Computed values

crystal & symmetry & system & functional & remark & result & observed \\
\hline
monoclinic ordered Cd₀.₆Zn₀.₄S(100) surface & C2, #5 & d_slab = 13.4 Å & r²SCAN & - & electron affinity (EA) 4.76 eV & - \\
In5NP3As & R3m & - & PET-OMat-S (machine-learned potential) & - & isotropic shear modulus μ (Hill approximation) 29.61 GPa; Young's modulus E in the Hill approximation 76.46 GPa; elastic modulus C11 102.0 GPa; elastic modulus C12 41.11 GPa; elastic modulus C13 34.62 GPa; elastic modulus C33 125.7 GPa & - \\
orthorhombic YbBr₂ (ytterbium(II) bromide) & Pnnm, #58 & (010)-oriented surface, d_slab = 16.9 Å & TASK & 4f levels left out & calculated bandgap energy 6.78 eV & - \\
monoclinic Al1 F6 In2(010) surface & C2/m, #12 & d_slab = 10.8 Å & SG4 & doubtful: it includes the strain energy of another functional's geometry & γ_surf 0.17 J/m2 & - \\
Ag4 Ru1 Y5 & - & film, in (101) orientation,, ~10 Å thick, indexed on the ordered crystal's axes, outermost Ag replaced by Zn & HSE06 & - & mean density of states in a window of roughly ±0.2 eV centred on EF 0.560 states/eV per atom & - \\
delta-Pd₂Al₃ & - & point defect Co(Pd), substitution level 1/18 & r²SCAN & doubtful: the average over energy may be far from the value at the Fermi level itself, and can even change the other way & mean density of states in a window of roughly ±0.4 eV centred on EF 0.232 states/eV per atom & - \\
tetragonal Co4 Fe3 Ni1 Pt2 & P4mm, #99 & point defect Pt(Fe)⁰ (site 2 of 3), 40-atom supercell, referenced to the pure elements & r²SCAN & - & E_f 0.50 eV & - \\
Sc5GaN6 & Pmmm & C substituting for N (site 2 of 4), 1 in 24 & HSE06 & doubtful & calculated max. energy gap near EF 1.045 eV; total magnetization of the cell 0.000 μ_B; largest on-site spin moment 0.000 μ_B & - \\
hexagonal ordered V₂In₀.₅Al₀.₅C(112̄0) surface & P6̄m2, #187 & d_slab = 5.9 Å & HSEsol & - & calculated bandgap energy 0.00 eV & - \\
orthorhombic Cu2 Eu1 Ge2 & Fmmm, #69 & - & rMS-RPBEl & - & mean density of states in a window of roughly ±0.4 eV centred on EF 1.480 states/eV per atom; spin polarization ratio near the Fermi energy 79.26 %; largest on-site spin moment 6.472 μ_B & Cu2 Eu1 Ge2 (I4/mmm): ordered moment = 6.7 μB (polycrystal, for Eu, 5 K, neutron powder diffraction) \\
cubic Ag1 Bi1 Sn1 & F4̄3m, #216 & point defect Mg(Ag), substitution level 1/8 & LAK & - & mean density of states in a window of roughly ±0.4 eV centred on EF 0.333 states/eV per atom & - \\
B2 IrAl & - & point defect As(Ir), substitution level 1/16 & GGA-PBEsol & - & mean density of states in a window of roughly ±0.4 eV centred on EF 0.307 states/eV per atom & - \\
tetragonal Ba4 Bi1 O1 Sb1 & I4mm, #107 & - & MS1 & doubtful: it includes the strain energy of another functional's geometry & ΔEf -1.60 eV atom⁻¹ & - \\
tetragonal In2 S8 Zn5 & I4̄m2, #119 & point defect Cd(Zn) (site 2 of 2), substitution level 1/10 & WC & - & calculated max. energy gap near EF 1.314 eV; calculated E_LUMO − E_HOMO 1.314 eV & undoped In2 S8 Zn5 (hexagonal): band gap = 2.84 eV \\
Co3Ga2Ge & Cmmm & neutral Co vacancy (next to 6 Co, 4 Ga and 4 Ge), 24-atom cell & HSE06 & - & mean density of states in a window of roughly ±0.4 eV centred on EF 0.248 states/eV per atom; spin polarization ratio near the Fermi energy -4.98 %; total magnetization of the cell 9.747 μ_B; largest on-site spin moment 1.208 μ_B & - \\
monoclinic Au3 C6 Cs1 K2 & C2/m, #12 & - & HSE06 & - & calculated bandgap energy 3.05 eV & - \\